Calculated properties

When CrAl$_{3}$ in I4/mmm is calculated with rSCAN, the mean density of states in a window of roughly ±0.4 eV centred on E$_{F}$ is 0.296 states/eV per atom and the maximum site-projected spin moment is 2.659 Bohr magnetons.
We ran DD-RSH-CAM on zinc-blende SiGe in F$\bar{4}$3m ([001] axis strained uniaxially by +2.4%) and found that its calculated bandgap energy is 0.9 eV. In experiments on Si0.5Ge0.5 (alloy, amorphous), the optical gap is 1.45 eV (film, hydrogenated a-Si,Ge:H, about 50 at.% Ge, glow discharge, Tauc plot).
We ran PBEsol on GaAlPSb in I212121 and found that its calculated bandgap energy is 0.4 eV.
When BaSrTa$_{2}$O$_{6}$ in P4/mmm is calculated with LDA, the ΔH$_{f}$ is -3.3 eV/atom.
When TiNiGa in P$\bar{6}$2m is calculated with PBEsol, the minimum optical phonon frequency ω$_{min}$ at the Γ point (imaginary modes negative) is 129.8 cm⁻¹.
When MgTe2 in I4/mcm is calculated with PBEsol, the atomic volume is 27 Å³ per atom. Experimentally, MgTe2 (Pa-3) has a volume of 28.89 Å³/atom (diffraction).
We ran MACE-MPA-0 (machine-learned potential) on CoNi3Pt2 in P3m1 and found that its minimum optical phonon frequency ω$_{min}$ at the Γ point (imaginary modes negative) is 39.89 cm⁻¹.
When KAu$_{2}$PSe$_{4}$ in I222 is calculated with evGW0@r2SCAN, the calculated bandgap energy is 2.6 eV.
We ran PBEsol+DMFT on PdSe2 in P21/c and found that its largest paramagnetic-state d-shell local moment at long times is 0.016 Bohr magnetons, its maximum instantaneous local moment of a d shell is 0.840 Bohr magnetons and its quasiparticle mass renormalisation is 1.051.
When CaMgZnAl in F$\bar{4}$3m is calculated with r2SCAN, the atomic volume is 21 Å³ per atom.
We ran r2SCAN on BiCuO$_{2}$ in P6$_{3}$/mmc and found that its hole effective mass m$_{h}$* harmonically averaged over directions is 1.497 m_0 and its optical transition energy (median) is 5.149 eV.
When HfMnAu$_{4}$ in P4/mmm is calculated with r2SCAN+SOC, the mean density of states in a window of roughly ±0.2 eV centred on E$_{F}$ is 0.330 states/eV per atom, the maximum site-projected spin moment is 4.195 Bohr magnetons and the maximum magnitude of the site-projected orbital moment is 0.009 Bohr magnetons.
We ran HSE06 on BaCoIn3 in Pm-3m (remark: without LO-TO splitting) and found that its highest Γ-point phonon frequency is 255 cm⁻¹.
When Rh$_{6}$ZnGaSn$_{4}$ in P6/mmm is calculated with rMS-RPBEl, the mean density of states in a window of roughly ±0.4 eV centred on E$_{F}$ is 0.630 states/eV per atom.
We ran PBEsol on Sr$_{2}$Ag$_{2}$SiGe in P4mm and found that its minimum optical phonon frequency ω$_{min}$ at the Γ point (imaginary modes negative) is 69.14 cm⁻¹, its basal-plane resistivity due to electron-phonon scattering at room temperature is 27.75 μΩ·cm, its ρ$_{ph}$(300 K) along c is 124.0 μΩ·cm, its total EPC strength λ is 0.377 and its average distance an electron travels between collisions at room temperature is 5.168 nm.
When FeAu in P4/nmm is calculated with WC, the net magnetization is 1.3 μB per atom.